ZrNb3AlN5 (Imm2) by DFT-PBEsol → DOS near E$_F$ (about ±0.2 eV) 0.417 states/eV per atom
Ir$_3$Pt$_4$W (I4/mmm) by DFT-r2SCAN → E$_f$ 0.0 eV per atom
MnPt$_9$Sc$_2$ (I4/mmm), 67% unlike-species pairs, I4/mmm ordering by DFT-PBEsol (remark: not the ground state) → E$_f$ -0.8 eV per atom
In$_3$Pt$_2$ (P$\bar{3}$m1), uniaxial strain ε = -3% along [11$\bar{2}$0] by DFT-PBEsol → volume 20 Å3/atom
KTlCdSnSe4 (I222), on the lattice of KTlCdSnTe4 by DFT-HSE06 → calculated bandgap 2.8 eV
AsCrCu$_5$ (P4/mmm) by PET-OMat-S (machine-learned potential) (remark: not the ground state; doubtful: it relaxed to a cell whose proportions differ from the given one's by over 8%) → B$_0$ 105 GPa
Co$_2$FeNi (I$\bar{4}$m2) by DFT-PBEsol (remark: without LO-TO splitting) → ω$_{max}$(Γ) 289 cm-1
InS$_2$ (P$\bar{3}$m1) by DFT-r2SCAN → volume 21 Å3/atom
Zr6FeBi2 (P-62m) by DFT-PBEsol → DOS near E$_F$ (about ±0.2 eV) 1.014 states/eV per atom, shear modulus (VRH average) 58.99 GPa, VRH Young's modulus 151.0 GPa, single-crystal elastic constant C11 188.8 GPa, single-crystal elastic constant C12 89.59 GPa, single-crystal elastic constant C13 73.35 GPa
AgGaS2 (P3m1), +3% uniaxial strain along [11-20] by HISS → calculated bandgap 1.9 eV [experiment: unstrained AgGaS2 (I-42d): band gap = 2.73 eV (direct)]
NiSb$_2$W (P6$_3$/mmc) by optB86b-vdW → DOS near E$_F$ (about ±0.2 eV) 0.434 states/eV per atom
half-Heusler ErNiSb (F-43m) by DFT-r2SCAN → volume 21 Å3/atom [experiment: volume = 20.55 Å³/atom (diffraction)]
Ge$_2$Pd$_3$Pt (P$\bar{6}$m2) by DFT-r2SCAN → DOS near E$_F$ (about ±0.2 eV) 0.448 states/eV per atom
stannite Cu$_2$GeHgS$_4$, uniaxial strain ε = -1% along [100] by PBEsol+SOC → volume 19 Å3/atom [experiment: unstrained Cu2GeHgS4 (I-42m): volume = 19.84 Å³/atom (diffraction)]
Ba2FeNbO6 (Fm-3m) by LAK → largest on-site spin moment 4.160 μB
strontium yttrium ruthenate (Sr$_2$YRuO$_6$) (C2/m) by WC → largest on-site spin moment 1.502 μB [experiment: Sr2YRuO6 (P21/c): ordered moment = 1.96 μB (powder, for Ru, neutron diffraction)]